DFT results

According to VASP (PBEsol with hybrid band edges), Ga-doped Ge (10^17.9 cm⁻³) grown at 900 °C (remark: in holes, at the solubility limit) has a log10 of the doping limit per cm³ of 20.67.
At the HSE level, rhombohedral BiO3Y in R-3 shows a calculated band gap of 4.0 eV. As measured, BiO3Y (defective fluorite-type cubic, Fm-3m) has a smallest direct gap of 3.6 eV (film, spectroscopic ellipsometry and optical transmission).
According to our DFT code (PBE-D3), silica ferrierite with 0 Ge and copper sited at framework boron has a binding of CO of 171 kJ/mol, a binding of N2 of 90.7 kJ/mol, a binding of CO2 of 41.3 kJ/mol and a largest sphere that passes of 3.3 Å.
At the r2SCAN+rVV10 level, monoclinic Ba2Cu2Te5Th in Cm shows an energy of formation of -1.2 eV/atom.
According to r2SCAN, with faces that a learned potential relaxed and DFT didn't, TlTmS2 in R-3m has a formation energy of a 5 nm particle, from slabs that a learned potential relaxed and DFT didn't of -1.628 eV per atom.
At the r²SCAN level, NaLa in P-3m1 shows an elongation of the equilibrium shape of 1, a flatness of the equilibrium shape of 2.22, a share of the equilibrium shape on its main form of face of 52 % and a share of the equilibrium shape on {0001} of 52 %.
At the r²SCAN level, orthorhombic BaH3Na in Pnma shows a calculated band gap of 3.1 eV.
At the r2SCAN+rVV10 level, orthorhombic BaCN2 in Pnnm shows a calculated band gap of 3.8 eV.
According to r²SCAN, Si-wadeite (K2O9Si4) has a net moment of 0.0 μB/atom.
At the r²SCAN level, ThCr2Si2-type Co2Si2Sr(001) surface in I4/mmm (spin polarisation off) shows a surface energy of 1.2 J/m2.
At the DFT code (r2SCAN) level, ZnTe (dopant: Li, doping density: 10^20.3/cm³, growth: 1000 °C at anion share 0.25) (remark: in holes, at the solubility limit) shows a log10 of the doping limit per cm³ of 19.57.
At the r²SCAN level, tetragonal CuGa6La2Ni in P4mm shows a net moment of 0.0 μB/atom.
According to r2SCAN+rVV10, orthorhombic F7SbZn in Imma has a density of 4.01 g/cm³, an energy above competing phases of 17 meV/atom and a cohesive energy of 3.72 eV/atom.
According to r²SCAN, Heusler AlFe2V(110) surface (remark: on (110), nearest to V) has a barrier to splitting adsorbed H2 in r2SCAN of 0.08 eV and a transition-state energy for splitting H2 in r2SCAN of -0.20 eV.
According to r²SCAN, Lu4Pd3 in I-43d has an energy of formation of -0.8 eV/atom.
At the r2SCAN+rVV10 level, orthorhombic Au5InK3(110) surface in Imma shows a surface energy of 0.7 J/m2.
According to VASP (PBEsol with hybrid band edges), WSe2 (dopant: Nb, doping density: 10^20.7/cm³, growth: 600 °C at anion share 0.15) (remark: an upper limit) has a log10 of the compensating charge per cm³ of 12.
At the r2SCAN+rVV10 level, orthorhombic ClSeY in Pmmn shows a net moment of 0.0 μB/atom.
At the r²SCAN level, orthorhombic B4C4Nb7 in Immm shows a density of 7.51 g/cm³, an energy above competing phases of -21 meV/atom, a cohesive energy of 7.44 eV/atom and a states at Fermi level of 0.19 per eV per atom.
At the HSE level, rhombohedral Al2B2CaO7 in R32 shows a calculated least direct gap of 6.55 eV.
According to HSE, tetragonal As2SiSr in I-42d has a calculated least direct gap of 1.71 eV.
According to r²SCAN, tetragonal GePrRh in P4/nmm has an energy of formation of -0.9 eV/atom.
At the r²SCAN level, orthorhombic Ba3Cu2Ni(041) surface in Cmcm (spin polarisation off) shows a work function of 2.3 eV.
At the r2SCAN+rVV10 level, TlLuS2 in P63/mmc shows a calculated band gap of 1.3 eV.